Calculated properties

crystal  symmetry  system  functional  result  experiment
Mg14AgSb  P-6m2  neutral Mg vacancy (next to 2 Ag and 10 Mg), 32-atom cell  r²SCAN  average outward movement of the atoms coordinating the defect site -0.070 Å; largest atomic shift in the host crystal 0.287 Å  -
MgV<sub>2</sub>O<sub>6</sub> (magnesium metavanadate)  C2/m  -  GGA-PBEsol  atomic volume 13.2 Å³/atom  volume 11.28 Å³/atom (diffraction)